Compound, Space group, Case, Theory, Remark, Volume [Å³/atom], measured
Ge₃Si₃N₈, Imm2, -3% uniaxial strain along [100], PET-OMat-S (machine-learned potential), -, 9, -
Li₂Pt, P6₃/mmc, -, rSCAN, -, 14, Li2Pt (P6/mmm): volume 13.46 Å³/atom (diffraction)
Te (tellurium), Cmmm, -, PBE+D3, -, 32, Te (P3121): volume 33.94 Å³/atom (diffraction)
Ta₃V₃B₈, Cm, -1.2% biaxial strain in the (001) plane, MACE-MPA-0 (machine-learned potential), -, 9, -
Ru₁₁Rh, Amm2, +2.4% biaxial strain in the (010) plane, r2SCAN, -, 14, -
4H-gallium selenide, -, -, PBE+D3, -, 25, volume 24.41 Å³/atom (diffraction)
BaCa₂F₆, P3̄m1, -, PET-MAD-S 1.6+D3(BJ) (machine-learned potential), -, 15, -
V3Mn, Cmmm, -, PBE, -, 13, -
TlSe-type InGaSe2, I4/mcm, +1.5% biaxial strain in the (110) plane, PET-OMat-S (machine-learned potential), -, 27, -
NiZnSn2, P-3m1, -, PBEsol, -, 19, -
WMo₃, Pmma, +2.4% uniaxial strain along [001], PET-MAD-S 1.6 (machine-learned potential), -, 16, -
La2TiBiO6, R3, -, PBEsol, -, 16, -
AlNO₄, P3₂21, -, SevenNet-l3i5 (machine-learned potential), -, 11, -
NiCuZn₂, Pmmm, -, vdW-DF-cx, -, 12, -
AsGaAl2N4, Pm, -, LDA, -, 11, -
LaYCuS4, I4mm, at 5 GPa, PBEsol, -, 19, -
Zr3Te2S, R32, +1.6% biaxial strain in the (0001) plane, BLYP, -, 24, -
Ca₃In, Fm3̄m, -, PET-OMat-S (machine-learned potential), -, 33, -
GaAl₂Sb₃, P3m1, -, PBEsol, -, 29, -
TaTiN2, P-6, -, MACE-MPA-0 (machine-learned potential), -, 11, -
Al₈P₃As₅, P2, -, MACE-MPA-0+D3(BJ) (machine-learned potential), -, 22, -
MoZrSe₄, P6̄m2, -2% biaxial strain in the (0001) plane, LDA, -, 21, -
rutile WO2, P42/mnm, -, LDA+U, -, 11, WO2 (P21/c): volume 11.09 Å³/atom (diffraction)
HfSnO4, R-3m, -, PBEsol, -, 11, -
TaTi₃Se₈, P3̄m1, -, GFN1-xTB (tight binding), doubtful: it relaxed to a cell whose proportions differ from the given one's by over 8%, 19, -
Ge2SbAlSe5, P3m1, -, LDA, -, 22, -
cooperite (platinum(II) sulfide), -, +3% biaxial strain in the (100) plane, GFN1-xTB (tight binding), -, 19, unstrained PtS (P42/mmc): volume 18.36 Å³/atom (diffraction)
HfTiSi4, Amm2, -1% biaxial strain in the (010) plane, PBE, -, 15, -
MgZnSi₂O₆, R3, -, PBE, -, 9, -
YGdCuO₄, Cmcm, -, PBEsol, -, 12, -
anhydrite (calcium sulfate), Cmcm, -1.5% biaxial strain in the (010) plane, PET-MAD-S 1.6 (machine-learned potential), -, 12, unstrained CaSO4 (Cmcm): volume 12.73 Å³/atom (diffraction)
KLuHf2O6, Amm2, at 15 GPa, PBEsol, -, 12, -